{"compound": "CsRbAuP", "space_group": "P21/m", "method": "HSE06", "calculated band gap [eV]": 1.38}
{"compound": "NaAlS2", "space_group": "P-3m1", "method": "GW (G₀W₀@HSE06)", "calculated band gap [eV]": 4.58}
{"compound": "BiSbV2O8", "space_group": "P2", "system": "+3% biaxial strain in the (100) plane", "method": "HSE06", "calculated smallest direct gap [eV]": 3.623}
{"compound": "LiAuP2", "space_group": "Cm", "method": "TM", "formation energy [eV/atom]": -0.24}
{"compound": "cubic boron arsenide", "system": "[001] axis strained uniaxially by -1.5%", "lab value": "unstrained BAs (F-43m): volume 13.63 Å³/atom (diffraction)", "method": "PBEsol+D3", "volume [Å³/atom]": 13.6}
{"compound": "Ba2Sb2S5", "space_group": "P21/c", "method": "r2SCAN+D3(BJ)", "mean electron effective mass [m_e]": 0.59}
{"compound": "Rb2NiO2", "space_group": "I4/mmm", "method": "HSE06", "highest zone-centre vibration of the computed cell [cm⁻¹]": 843.9, "largest spin moment on one atom [μB]": 1.464}
{"compound": "ScNiGe", "space_group": "P-62m", "method": "r2SCAN", "density of states within about 0.2 eV of the Fermi level [states/eV per atom]": 0.560}
{"compound": "Fe2Ni", "space_group": "Cmmm", "method": "MACE-MPA-0 (machine-learned potential)", "formation energy [eV/atom]": 0.01}
{"compound": "Mg2CdSe2Te", "space_group": "Cmc21", "method": "HSE06", "calculated band gap [eV]": 2.78}
{"compound": "AgYO2", "space_group": "P63/mmc", "system": "on the lattice of KYO2", "method": "PBEsol", "calculated smallest direct gap [eV]": 1.217}
{"compound": "lead diselenide", "space_group": "Pa-3", "system": "(111) biaxial strain, ε∥ = +2.4%, ε⊥ = 0", "method": "GFN1-xTB (tight binding)", "lowest optical phonon at the zone centre (negative if imaginary) [cm⁻¹]": 38.89}
{"compound": "LaPdGe2Si", "space_group": "I4mm", "system": "(100) biaxial strain, ε∥ = +2%, ε⊥ = 0", "method": "r2SCAN", "density of states within about 0.2 eV of the Fermi level [states/eV per atom]": 0.242, "mean in-plane stress, positive in tension [GPa]": 3.939}
{"compound": "Cr2Mn", "space_group": "Cmcm", "system": "+1.6% biaxial strain in the (010) plane, other dimensions held", "method": "MEAM (force field)", "energy relative to the unstrained cell [meV/atom]": 7.595, "mean in-plane stress, positive in tension [GPa]": 5.971}
{"compound": "ordered Sn0.5Ge2.5C", "space_group": "Cmm2", "method": "r2SCAN", "volume [Å³/atom]": 18.1}
{"compound": "gallium telluride", "space_group": "R-3m", "lab value": "GaTe (monoclinic, C2/m): density 5.44 g/cm³", "method": "r2SCAN+D3(BJ)", "density [g/cm³]": 5.381, "mean distance to the nearest neighbour [Å]": 2.541, "lattice constant a [Å]": 4.084, "lattice constant c [Å]": 25.29, "mean distance from the Te site to its 3 nearest neighbours [Å]": 2.666}
{"compound": "SrInSn4", "space_group": "C2/m", "method": "optB88-vdW", "density of states within about 0.4 eV of the Fermi level [states/eV per atom]": 0.429}
{"compound": "Mg2CdZnO4", "space_group": "R3m", "method": "PBEsol", "bulk modulus [GPa]": 159}
{"compound": "InAu2AsS4", "space_group": "P1", "system": "at 2 gigapascals", "method": "HISS", "calculated band gap [eV]": 1.46}
{"compound": "PtNiS4", "space_group": "P2/m", "method": "HSE06+D3(BJ)", "volume [Å³/atom]": 15.8}
{"compound": "In2AlBP4", "space_group": "I-42m", "method": "PBEsol", "highest zone-centre vibration of the computed cell [cm⁻¹]": 606.9}
{"compound": "Sr2Li2HfSe5", "space_group": "C2/m", "system": "-1.5% biaxial strain in the (001) plane", "method": "PET-OMAD-S (machine-learned potential)", "volume [Å³/atom]": 23.3}
{"compound": "zinc selenide", "system": "uniaxially strained by +3% along [111], zero transverse strain", "lab value": "unstrained ZnSe (F-43m): band gap 2.69 eV", "method": "GLLB-SC", "calculated band gap [eV]": 2.04}
{"compound": "InGa3P3As", "space_group": "R3m", "method": "HISS", "calculated band gap [eV]": 1.58}